DFT results

Cu3In (I4/mmm), on the lattice of Cu3Al
functional: HSE06
remark: without LO-TO splitting
ω_max(Γ): 263 cm-1

BaSrCaFeO6 (F-43m)
functional: r2SCAN
remark: without LO-TO splitting
ω_max(Γ): 729 cm-1

CaPdO3 (P6322)
functional: SevenNet-l3i5 (machine-learned potential)
remark: without LO-TO splitting
ω_max(Γ): 540 cm-1

TaW5 (Cmmm, No. 65), at 3 GPa
functional: CHGNet 0.3.0 (machine-learned potential)
remark: without LO-TO splitting
ω_max(Γ): 129 cm-1

F6SrTi (Fm-3m, No. 225)
functional: PBEsol
remark: without LO-TO splitting
ω_max(Γ): 634 cm-1

2H-AgAlO2
functional: PBEsol
remark: without LO-TO splitting
ω_max(Γ): 782 cm-1
experiment: AgAlO2 (3-layer polytype, R-3m): highest zone-centre phonon 711 cm⁻¹ (powder, Raman)

InAl5P6 (C222)
functional: r2SCAN
remark: without LO-TO splitting
ω_max(Γ): 449 cm-1

triclinic CaGe2O5, +1% biaxial strain in the (100) plane
functional: PBEsol
remark: without LO-TO splitting
ω_max(Γ): 823 cm-1

MgPb3S2Se2 (R-3m, No. 166)
functional: MACE-MPA-0 (machine-learned potential)
remark: without LO-TO splitting
ω_max(Γ): 253 cm-1

SiTi (P4/mmm, No. 123)
functional: PET-MAD-S 1.6 (machine-learned potential)
remark: without LO-TO splitting
ω_max(Γ): 337 cm-1

AlB4N5 (I-4m2, No. 119), at 2.5 GPa
functional: r2SCAN
remark: without LO-TO splitting
ω_max(Γ): 1221 cm-1

Cl3Te (Cm, No. 8), at 2 GPa
functional: MACE-MPA-0+D3(BJ) (machine-learned potential)
remark: without LO-TO splitting
ω_max(Γ): 300 cm-1

InNi4Y (F-43m, No. 216)
functional: PBEsol
remark: without LO-TO splitting
ω_max(Γ): 303 cm-1

AlMgNiRu (F-43m, No. 216)
functional: PBEsol
remark: without LO-TO splitting
ω_max(Γ): 352 cm-1

HNaO (Cmc2_1, No. 36)
functional: r2SCAN
remark: without LO-TO splitting
ω_max(Γ): 3667 cm-1

anti-CdI2-type Ti2O (P-3m1), +2% uniaxial strain along [1-100]
functional: GFN1-xTB (tight binding)
remark: without LO-TO splitting
ω_max(Γ): 342 cm-1

ordered Mg0.25Hg0.125Zn0.625Se (P3m1, No. 156), +3% uniaxial strain along [11-20], other dimensions held
functional: r2SCAN
remark: without LO-TO splitting
ω_max(Γ): 325 cm-1

β-MoO4Zn, +3% uniaxial strain along [001]
functional: LC-ωPBE
remark: without LO-TO splitting
ω_max(Γ): 965 cm-1
experiment: unstrained MoO4Zn (P2/c): highest zone-centre phonon 878 cm⁻¹ (powder, FT-Raman)

MnNaSe2 (I-4m2, No. 119)
functional: r2SCAN
remark: without LO-TO splitting
ω_max(Γ): 268 cm-1

RbCdYBr5Cl (P1), +2% uniaxial strain along [001], other dimensions held
functional: r2SCAN
remark: without LO-TO splitting
ω_max(Γ): 246 cm-1

Ba2LaO6Zr (C2/m, No. 12)
functional: PET-MAD-S 1.6 (machine-learned potential)
remark: without LO-TO splitting
ω_max(Γ): 648 cm-1

F2O3Sr2Zr (P4/nmm, No. 129)
functional: r2SCAN
remark: without LO-TO splitting
ω_max(Γ): 757 cm-1

Au3N (Pm-3m, No. 221)
functional: LDA
remark: without LO-TO splitting
ω_max(Γ): 480 cm-1

Ge2LaNiRu (I-4m2, No. 119)
functional: PBEsol
remark: without LO-TO splitting
ω_max(Γ): 281 cm-1

Pt3V (Pm-3m, No. 221), +3% uniaxial strain along [001]
functional: r2SCAN
remark: without LO-TO splitting
ω_max(Γ): 185 cm-1

AgOTeY (R-3m, No. 166)
functional: HSE06
remark: without LO-TO splitting
ω_max(Γ): 509 cm-1

ordered Mg0.5Cd0.5S0.5Se0.5 (R3m, No. 160)
functional: r2SCAN
remark: without LO-TO splitting
ω_max(Γ): 307 cm-1

Na2AuCuSe2 (C2/m)
functional: r2SCAN+D3(BJ)-ATM
remark: without LO-TO splitting
ω_max(Γ): 327 cm-1

La3As2S (Immm)
functional: HISS
remark: without LO-TO splitting
ω_max(Γ): 223 cm-1

In4NAs3 (R3m), -1.6% biaxial strain in the (0001) plane
functional: PBEsol
remark: without LO-TO splitting
ω_max(Γ): 487 cm-1

CGe3 (Imm2, No. 44)
functional: PET-OMat-S (machine-learned potential)
remark: without LO-TO splitting
ω_max(Γ): 715 cm-1

BaCa2OSb2Sr (I4mm, No. 107), -2.4% biaxial strain in the (001) plane
functional: PBEsol
remark: without LO-TO splitting
ω_max(Γ): 306 cm-1